Calculated properties

Tl4BaSe7 in Pmn21 was studied in r2SCAN+rVV10, where its calculated bandgap equals 0.6 eV. In the lab, GeSb2Te4 (stable, layered, R-3m) shows a density of 6.467 g/cm³ (calculated from lattice parameters). GeSb2Te4 in R3m was studied in r2SCAN+rVV10, where its theoretical density equals 6.30 g cm⁻³, its E_hull (compound itself excluded from the hull) equals 15 meV/atom and its E_coh per atom equals 2.91 eV atom⁻¹. As measured, ZnSiO3 (ilmenite, R-3) has a density of 5.253 g/cm³ (X-ray density, powder X-ray diffraction). ZnSiO3 in R3c was studied in r2SCAN, where its theoretical density equals 5.61 g cm⁻³, its E_hull (compound itself excluded from the hull) equals 225 meV/atom and its E_coh per atom equals 5.20 eV atom⁻¹. Within r2SCAN+rVV10, the (013) face of CsGaSb4 in Pnma is found to have a surface energy σ of 0.6 J m⁻². Within HSE06, CaSiTeO6 in P312 is found to have a calculated minimum vertical gap between the valence and conduction bands of 5.91 eV, a calculated electronic band gap E_g with SOC included of 5.64 eV, a theoretical density of 4.55 g cm⁻³ and an E_hull (compound itself excluded from the hull) of 14 meV/atom. Within r2SCAN+rVV10, the (011) face of LiMoOCl2F3 in C2/m is found to have a surface energy σ of 0.1 J m⁻². stibioclaudetite (SbAsO3) was studied in r2SCAN+D4, where its theoretical density equals 5.05 g cm⁻³ and its E_hull (compound itself excluded from the hull) equals -18 meV/atom. ScTi2N3 in P-3m1 (spin-orbit: if heavy) was studied in phonons alone in r2SCAN, at 300 K, where its resistivity due to electron-phonon scattering at 300 K equals 27.33 μΩ-cm and its r2SCAN electron mean free path at 300 K, including any spin-orbit correction equals 4.8 nm. The (20-3) face of Cu5Al9TiS20 in Cm was studied in r2SCAN, where its surface energy σ equals 0.6 J m⁻². MgZnGe2As4 in I-4 (wavelength: 670, thickness: 2500, diameter: 30, bias: 5, gap: HSE06, bands: semilocal) was studied in HSE06, with r2SCAN's spin-orbit correction, where its calculated photodiode band gap equals 1.15 eV. Within r2SCAN+rVV10, Ir2GeTe in Pmc2_1 is found to have a magnetic moment per atom of 0.0 μ_B/atom. Experiment gives GeO2 (P42/mnm) a thermal conductivity of 52.9 W/(m K) (film, 1100 nm, along c, 300 K, time-domain thermoreflectance). tetragonal GeO2 (temperature: 300) was studied in HSE06, where its c-axis lattice thermal conductivity at 300 K from the Boltzmann transport equation with HSE06 equals 62.70 W m-1 K-1. Within r2SCAN, Hf2Ta2C2AsP in R3m is found to have a rigidity modulus of 153 GPa and a modulus of elasticity in tension of 372 GPa. Within r2SCAN's bands fitted to HSE06's (with spin-orbit coupling), Rh7As5Se11 in R3 (temperature: 600, bands: hse06, carriers: electrons, doping: 19) is found to have an energy gap E_g of the band structure used, at the HSE06+SOC level of 1.25 eV. Measurements on TmTe (Fm-3m) find a zone-centre TO phonon of 115 cm⁻¹ (IR reflectivity). Within PBEsol, harmonic, TmTe in Fm-3m (element: Te) is found to have a lowest Γ-point optical phonon frequency (PBEsol, negative if imaginary) of 154 cm⁻¹, a GGA-PBEsol frequency of the top Gamma-point phonon excluding the LO shift of 154 cm⁻¹, a lowest cell-doubling zone-boundary phonon frequency from PBEsol (imaginary frequencies given as negative) of -32 cm⁻¹, a most negative imaginary-mode wavenumber calculated with the PBEsol functional (0 if none) of -32 cm⁻¹ and a maximum phonon frequency (PBEsol) of 157 cm⁻¹. Within r2SCAN+D4, the (0001) face of Pt3AsTe in R-3m is found to have a workfunction of 4.5 eV. Ag4NiCo2MnO8 in P2/m was studied in r2SCAN+U, where its theoretical density equals 7.25 g cm⁻³ and its E_hull (compound itself excluded from the hull) equals 12 meV/atom. The (0001) face of BiTeBr in P3m1 was studied in r2SCAN+rVV10, where its surface energy σ equals 0.1 J m⁻². perovskite LaVO3 in Pnma was studied in r2SCAN+U, where its lowest optical phonon frequency at Γ equals -549 cm⁻¹. GeTe2Se2S6O18F6 in P-1 was studied in derived from the Bethe-Salpeter equation (on r2SCAN's bands) and from G0W0 with the Bethe-Salpeter equation (from r2SCAN), where its singlet–triplet splitting relative to the singlet energy equals 73 %. In experiments on WC (P-6m2), the mean surface energy is 2.8 J/m². Within PBEsol, the (100) surface of WC in Fm-3m is found to have a surface energy σ of 1.1 J m⁻². Within r2SCAN+rVV10, RbTlS2 in R-3m is found to have a cell volume per atom of 26 Å³ per atom. Within r2SCAN, the (100) face of YZr5N4 in C2/m is found to have a surface energy σ of 1.5 J m⁻². NdCu2BS4 in P3121 was studied in r2SCAN, where its E_f equals -1.0 eV atom⁻¹.